Calculated properties

formula & symmetry & system & theory & remark & atomic volume [Å³/atom] & observed \\
\hline
MgHg3S2Se2 & R3m & - & MACE-MPA-0 (machine-learned potential) & - & 28.1 & - \\
Ca2ScO3 & Immm & - & PBEsol & - & 12.4 & - \\
Pb4STe3 & R3m & - & PET-OMat-S (machine-learned potential) & doubtful: it relaxed to a cell whose proportions differ from the given one's by over 8% & 43.5 & - \\
CdPb3Sn2S6 & Pm & at 1.5 GPa & BLYP & - & 27.2 & - \\
CsAuF6 & R-3m & +1% biaxial strain in the (0001) plane & PBEsol+D3(BJ) & - & 18.1 & - \\
OsTlOCl4 & C2/m & - & rVV10 & - & 22.3 & - \\
TaPd & P4/nmm & -1.6% uniaxial strain along [100] & SevenNet-0 (machine-learned potential) & - & 16.8 & - \\
ZrTa2C & Cmmm & biaxial ε∥ = +1%, (001) plane & r²SCAN & - & 16.5 & - \\
TiNbMoAl & P4mm & - & HSE06 & - & 16.3 & - \\
Cu2Bi2O2SSe & P4mm & - & HSE06+D3(BJ) & - & 15.8 & - \\
Mg3ZnS4 & P4/mmm & - & PBEsol & - & 17.0 & - \\
Sc2GeS & R-3m & - & HSE06 & - & 19.4 & - \\
HfO2 & Pbcn & - & MACE-MPA-0 (machine-learned potential) & - & 12.4 & HfO2 (P21/c): volume 11.53 Å³/atom (diffraction) \\
TiPtS2Se2 & P-3m1 & under an applied pressure of 4.5 GPa & BEEF-vdW & - & 19.3 & - \\
CaMg2Cd2 & I4/mmm & - & LDA & - & 23.9 & - \\
MoRu5Al4 & P4/mmm & - & r²SCAN & - & 13.6 & - \\
C2F6S & P21/m & at 2 GPa & r2SCAN+rVV10 & - & 11.7 & - \\
SrSbBiO6 & P312 & - & OFR2 & - & 15.3 & - \\
TaTiW8 & P-1 & - & r2SCAN+SOC & - & 16.0 & - \\
CsKCd2OSe2 & Cm & - & LDA & - & 25.6 & - \\
Ca2Sn3O8 & C2/m & -1% uniaxial strain along [010] & PET-OMAD-S (machine-learned potential) & - & 13.8 & - \\
SrTlO6I & P312 & - & PBEsol & - & 15.3 & - \\
ZnCN2 & R-3m & biaxial ε∥ = -2.4%, (11-20) plane & PBEsol+U & - & 9.9 & unstrained ZnCN2 (I-42d): volume 13.16 Å³/atom (293 K, diffraction) \\
Y2Rh3Ge & R-3m & - & r²SCAN & - & 17.6 & - \\
Co2B & I4/mcm & - & r2SCAN+rVV10 & - & 8.5 & volume 8.85 Å³/atom (diffraction) \\
WZ InP & - & biaxial ε∥ = -0.8%, (11-20) plane & PBEsol & - & 25.1 & unstrained InP (F-43m): volume 25.03 Å³/atom (diffraction) \\
SrGeSO6 & P312 & - & SevenNet-l3i5 (machine-learned potential) & - & 12.2 & - \\
Mg2RuGa3 & R-3m & - & PBEsol & - & 16.3 & - \\
Se & C2/m & under an applied pressure of 4 GPa & HSE06+D3(BJ) & - & 21.7 & Se (P21/c) at ambient pressure: volume 28.47 Å³/atom (173 K, diffraction) \\
Ti2MoSn & Ama2 & - & r²SCAN & - & 17.2 & - \\
RuRh4Ga5 & P4/mmm & - & optB88-vdW & - & 14.2 & - \\
wurtzite GaN & P63mc & - & PET-MAD-S 1.6 (machine-learned potential) & - & 11.4 & volume 11.52 Å³/atom (diffraction) \\